Q: What does GGA-PBEsol give for Al (No. 225)?
A: The bulk elastic modulus is 82 GPa.
Experiment gives Al (Fm-3m) a bulk modulus of 70 GPa.

Task: estimate the HSE result for a sheet of PdTa2Se5 (remark: doubtful: the step to a band edge, which was taken from another method's bands, may not hold here).
Answer: vacuum work function 5.18 eV

Task: estimate the revPBE result for the (110) surface of zinc-blende CdTe (F-43m) (9.3 Å film).
Answer: ionisation energy 5.15 eV
In the lab, it shows an ionisation energy of 5.8 eV ((110) face).

Task: estimate the LDA result for Ge2PBr (No. 31) (remark: doubtful: it includes the strain energy of another functional's geometry).
Answer: heat of formation -0.29 eV atom⁻¹

Task: estimate the GGA-PBEsol result for FeNiB2 (No. 11).
Answer: density of states within about 0.2 eV of the Fermi energy 0.388 states/eV per atom

Task: estimate the PET-OMAD-S+D3(BJ) (machine-learned potential) result for MgCdCl4 (C2/m) (remark: without LO-TO splitting).
Answer: highest phonon wavenumber at q = 0 (without LO–TO splitting) 304 cm-1

Task: estimate the HSE06@PBE result for the (110) surface of zinc-blende GaP (F-43m) (7.8 Å film).
Answer: calculated minimum direct band gap 2.615 eV
In experiments on bulk GaP (F-43m), the smallest direct gap is 2.74 eV.

Q: What does SevenNet-l3i5+D3(BJ) (machine-learned potential) give for a two-dimensional structure of MoSTe (No. 186) (4 layers)?
A: The cleaving energy is 0.60 J/m².